Computed values

Task: estimate the SevenNet-l3i5 (machine-learned potential) result for KLa2RuO6 in No. 12 (remark: not the ground state; without LO-TO splitting).
Answer: ω_max(Γ) 635 cm⁻¹

Task: estimate the PET-OMat-S (machine-learned potential) result for LaPdCu2 in No. 160 (remark: without LO-TO splitting).
Answer: ω_max(Γ) 208 cm⁻¹

Task: estimate the DFT (PBEsol) result for Cu2CdSiSe2Te2 in Fmm2 (remark: without LO-TO splitting).
Answer: ω_max(Γ) 372 cm⁻¹

Q: What does EAM (force field) give for Ta3Cu in No. 123 (remark: without LO-TO splitting)?
A: The ω_max(Γ) is 185 cm⁻¹.

Q: What does HSE06 hybrid DFT give for MgZn2In2Se6 in No. 1 (-2% equibiaxial strain in (100)) (remark: without LO-TO splitting)?
A: The ω_max(Γ) is 318 cm⁻¹.

Q: What does HSE06 hybrid DFT give for InBiO2 in P63/mmc (remark: without LO-TO splitting)?
A: The ω_max(Γ) is 544 cm⁻¹.

Task: estimate the DFT (PBEsol) result for Ag2SiTeO6 in R3 (remark: without LO-TO splitting).
Answer: ω_max(Γ) 693 cm⁻¹

Q: What does HSE06 hybrid DFT give for SrAlF6 in No. 225 (remark: without LO-TO splitting)?
A: The ω_max(Γ) is 580 cm⁻¹.

Task: estimate the r2SCAN meta-GGA result for IrSiS in No. 14 (remark: without LO-TO splitting).
Answer: ω_max(Γ) 526 cm⁻¹

Q: What does PET-MAD-S 1.6 (machine-learned potential) give for ordered Sc0.5In0.25Al0.25N in No. 12 (under uniaxial strain of -0.8% in the [100] direction) (remark: without LO-TO splitting)?
A: The ω_max(Γ) is 691 cm⁻¹.

Q: What does r2SCAN meta-GGA give for Ra2ZrSnO6 in No. 225 (-1% equibiaxial strain in (001)) (remark: without LO-TO splitting)?
A: The ω_max(Γ) is 752 cm⁻¹.

In the lab, NiSi (Pnma) shows a highest zone-centre phonon of 398 cm⁻¹ (film, Raman scattering at room temperature).
Task: estimate the DFT (PBEsol) result for B20 NiSi in P213 (+1.2% uniaxial strain along [001]) (remark: without LO-TO splitting).
Answer: ω_max(Γ) 384 cm⁻¹

Task: estimate the HSE12s result for TaCo2In in Fm-3m (remark: doubtful; without LO-TO splitting).
Answer: ω_max(Γ) 210 cm⁻¹

Q: What does HSE06 hybrid DFT give for AuInGa2 in P4/mmm (remark: without LO-TO splitting)?
A: The ω_max(Γ) is 133 cm⁻¹.

Q: What does PET-OMAD-S (machine-learned potential) give for TaW2Mo5 in No. 139 (remark: without LO-TO splitting)?
A: The ω_max(Γ) is 255 cm⁻¹.

Task: estimate the DFT (PBEsol) result for ordered ScTe0.5Se0.5 in No. 187 (remark: without LO-TO splitting).
Answer: ω_max(Γ) 253 cm⁻¹